Computed values

A free-standing 2D crystal of magnesium metagermanate (space group No. 11) (2 ML) was studied in HSE06+D3, where its ionization potential equals 9.15 eV.

Co4NiIn5 (space group No. 123) was studied in DFT-PBEsol, where its formation energy equals 0.06 eV/atom.

Within DFT (r2SCAN), BaSiGe (space group No. 13) is found to have a density of states within about 0.4 eV of the Fermi level of 0.209 states/eV per atom.

Substitutional Re on the Mn site in MnZnGa2 (space group No. 123) (on 1 of 8 sublattice sites) was studied in DFT-PBEsol, where its lattice constant a equals 3.862 Å, its lattice constant c equals 3.734 Å, its mean distance from the doped site to its 12 nearest neighbours equals 2.722 Å and its change in volume per atom equals 0.345 %.

Substitutional C on the O site in Cu6InO8 (space group No. 225) (12.5% C substitution) was studied in r²SCAN+D3(BJ), where its density of states within about 0.4 eV of the Fermi level equals 0.384 states/eV per atom.

Within DFT-PBEsol, the (1 1 0) facet of KNa2Sb (space group No. 225) (13.6 Å slab) is found to have an ionization potential of 3.27 eV.

Within DFT (r2SCAN), substitutional Si on the Sn site in A15 niobium-tin (space group No. 223) (on 1 of 8 sublattice sites) is found to have a lattice constant a of 5.278 Å, a mean distance from the doped site to its 12 nearest neighbours of 2.847 Å and a change in volume per atom of -1.333 %.

Within DFT-PBEsol, the (0 1 0) facet of PtPdTeSe3 (space group No. 7) (18.0 Å slab) is found to have a calculated band gap of 0.00 eV.

Within MS1, a neutral N vacancy (next to 3 Mg, 2 Ta and 1 Ti) in Mg4Ta3TiN8 (space group No. 166) (32 atoms per supercell, pure elements as reference) (remark: doubtful: it includes the strain energy of another functional's geometry) is found to have a formation energy of 3.20 eV.

Within PET-MAD-S 1.6 (machine-learned potential), TaW2Mo4 (space group I4mm) (remark: without LO-TO splitting) is found to have a highest zone-center phonon of 234 cm-1.

The (11-20) surface of RuPt (space group P-6m2) (8.2 Å film) was studied in rMS-RPBEl, where its density of states within about 0.2 eV of the Fermi level equals 1.343 states/eV per atom.

The (10-10) facet of Rh2NiZn3 (space group No. 164) (3.6 Å slab) was studied in hybrid DFT (HSE06) (remark: doubtful: it includes the strain energy of another functional's geometry), where its surface energy equals 1.95 J/m2.

Substitutional Te on the Ta site in lanthanum tantalate (space group No. 36) (12.5% Te substitution) was studied in hybrid DFT (HSE06), where its calculated widest gap near the Fermi level equals 2.312 eV, its calculated gap between filled and empty levels equals 1.330 eV, its net spin moment of the cell equals 1 μB and its largest spin moment on one atom equals 0.151 μB.

CrMn2AuN (space group No. 3) was studied in HISS, where its largest spin moment on one atom equals 3.735 μB.

Within DFT (r2SCAN), Hf4Ni3Au (space group No. 6) is found to have a volume of 17.0 Å³/atom.

Within DFT (r2SCAN), a neutral Sn vacancy in Pt9AlSn2 (space group No. 123) (supercell of 24 atoms) is found to have a mean outward shift of the defect site's first shell of neighbours of -0.046 Å and a largest shift of a host atom of 0.112 Å.

Within TM, the (11-20) facet of IrB3 (space group No. 194) (5.8 Å slab) is found to have a work function of 5.45 eV.

Within DFT (r2SCAN), Ag2TiTe3 (space group No. 36) is found to have a volume of 31.5 Å³/atom.

The (1 0 0) facet of Sc5SbTe4 (space group No. 87) (9.2 Å slab) was studied in DFT (LDA) (remark: doubtful: it includes the strain energy of another functional's geometry), where its surface energy equals 0.77 J/m2.

Substitutional Zr on the Y site (next to 2 Au and 4 Se) in Y5AuSe4 (space group No. 87) (on 1 of 20 sublattice sites) was studied in r²SCAN+SOC (remark: doubtful: it includes the strain energy of another functional's geometry), where its substitution energy equals 1.24 eV.

As measured, undoped NiF2 (P42/mnm) has a band gap of 9.0 eV. Cu substituting for Ni in rutile NiF2 (space group P42/mnm) (1 in 8) was studied in hybrid DFT (HSE06) (remark: doubtful), where its calculated widest gap near the Fermi level equals 3.892 eV.

Substitutional vanadium on the Ta site in Mn2Ta2O7 (space group No. 12) (on 1 of 6 sublattice sites) was studied in MGGAC (remark: not the ground state), where its net spin moment of the cell equals 30 μB and its largest spin moment on one atom equals 4.557 μB.

Within r²SCAN+rVV10, SrNi2Ga2 (space group I4/mmm) is found to have a formation energy of -0.39 eV/atom.

The (1 0 0) facet of molybdenum diphosphide (space group No. 36) (4.7 Å slab) was studied in DFT (r2SCAN), where its surface energy equals 2.36 J/m2.

A (10-10) film of Ca3IrAl3Si2 (about 12 Å thick (on the ordered crystal's own axes), with Mg for the outermost Ca) was studied in DFT-PBEsol, where its density of states within about 0.2 eV of the Fermi level equals 0.483 states/eV per atom.

The (1 1 0) facet of V4WIr5 (space group No. 123) (3.9 Å slab) was studied in DFT (r2SCAN), where its mean distance to the nearest neighbour equals 2.482 Å, its distance between the film's outermost nuclei equals 2.223 Å and its shortest distance between two atoms equals 2.467 Å.

Within optB88-vdW, the (10-10) facet of Mg4IrRh3 (space group No. 166) (5.0 Å slab) (remark: doubtful: it includes the strain energy of another functional's geometry) is found to have a surface energy of 1.72 J/m2.

Cs2RbTiF6 (space group No. 87) was studied in optPBE-vdW, where its density of states within about 0.4 eV of the Fermi level equals 0.382 states/eV per atom, its spin polarisation near the Fermi level equals 97.51 % and its largest spin moment on one atom equals 0.889 μB.

Sc3Se2S (space group Immm) was studied in MACE-MPA-0 (machine-learned potential), where its formation energy equals -1.69 eV/atom.

The (11-20) facet of MgTi3O6 (space group No. 148) (10.3 Å slab) was studied in hybrid DFT (HSE06), where its surface energy equals 1.17 J/m2.

Within HSEsol, AuAg7 (space group Fm-3m) is found to have a density of states within about 0.4 eV of the Fermi level of 0.230 states/eV per atom.

Experimentally, Sn2Nb2O7 (pyrochlore, cubic, Fd-3m) has a band gap of 2.22 eV (powder, UV-vis diffuse reflectance). Sn2Nb2O7 (space group No. 12) was studied in hybrid DFT (HSE06), where its calculated widest gap near the Fermi level equals 2.842 eV and its calculated gap between filled and empty levels equals 2.842 eV.